Computed values

## RhCuAl2 (P4/mmm)
DFT (PBE) results
volume per atom: 13.5 A^3/atom

## half-Heusler YNiBi (F-43m)
hybrid DFT (HSE06) results
calculated minimum direct band gap: 1.448 eV

## rock salt CsF, -3% (001) biaxial strain, out-of-plane dimension fixed
DFT (r2SCAN) results
avg. NN distance rNN: 2.917 angstrom
minimum first-shell coordination distance d_min of F: 2.917 angstrom
maximum first-shell bond length around fluorine: 3.007 angstrom

## Al, pressurized to 5 GPa
DFT (PBEsol) results
room-temperature resistivity: 2.0 μΩ-cm
observed: Al (Fm-3m) at ambient pressure: resistivity 2.65 μΩ cm (293 K)

## ordered Sc0.5Al0.5N (P-4m2), +1.5% (100) biaxial strain, out-of-plane dimension fixed
GLLB-SC results
reciprocal of the direction-averaged inverse hole effective mass: 2.464 m0

## NbAs (I41md), pressurized to 5 GPa
DFT (PBEsol) results
elastic stiffness constant C44: 96.47 GPa
ν_VRH: 0.284
longitudinal sound speed in the polycrystalline material: 6.322 km/s
transverse sound velocity vt of the polycrystalline aggregate: 3.474 km/s
θD^el: 451.0 K
observed: NbAs (Weyl semimetal phase, I41md) at ambient pressure: Debye temperature 450 K (single crystal, calorimetric, thermal relaxation calorimetry)

## LiPt3 (Pm-3m)
DFT (PBEsol) results
N(E) within ~0.2 eV of EF: 0.592 states/eV per atom
avg. Fermi velocity vF: 5.103 10⁵ m/s
G_VRH: 98.54 GPa
E_Hill: 256.3 GPa
elastic stiffness constant C11: 304.0 GPa
elastic stiffness constant C12: 168.8 GPa

## ordered Si0.5Ge0.5 (P-6m2), +2.4% (0001) biaxial strain
Tersoff (force field) results
strain energy per atom: 14.70 meV/atom
⟨σ∥⟩ (tension positive): 4.443 GPa

## TaAs2 (I4/mmm)
MACE-MPA-0 (machine-learned potential) results
E_f: -0.24 eV per atom

## cubic BP
PBE+D3(BJ) results
volume per atom: 11.7 A^3/atom
observed: volume 11.77 Å³/atom (diffraction)

## TiAl (P-3m1)
DFT (PBE) results
N(E) within ~0.2 eV of EF: 0.774 states/eV per atom
avg. Fermi velocity vF: 3.651 10⁵ m/s

## Hf2TaNbC4 (P4/mmm)
MACE-MPA-0 (machine-learned potential) results
volume per atom: 11.9 A^3/atom

## β-cristobalite SiO2 (I-42d)
DFT (r2SCAN) results
a-axis lattice constant: 4.963 angstrom
length of lattice vector c: 7.324 angstrom
mass per unit volume: 2.212 g/cm³
avg. NN distance rNN: 1.613 angstrom
minimum first-shell coordination distance d_min of Si: 1.613 angstrom
maximum first-shell bond length around silicon: 1.613 angstrom
observed: a = 5.07, c = 7.17 Å (β-cristobalite); SiO2 (phase not stated): density 2.66 g/cm³ (specific gravity)

## Sr2SO (P4/mmm)
DFT (LDA) results
remark: doubtful: the cell and its end members may not have kept one structure
energy of mixing ΔE_mix (reference states: SrO and SrS, both in space group Fm-3m): 274.7 meV/atom

## chalcopyrite CuGaTe2
PET-OMAD-S (machine-learned potential) results
bulk modulus B: 53 GPa
observed: bulk modulus 51.5 GPa (from speeds of sound)

## AgCuAl2 (Pmm2)
MACE-MPA-0 (machine-learned potential) results
bulk modulus B: 98 GPa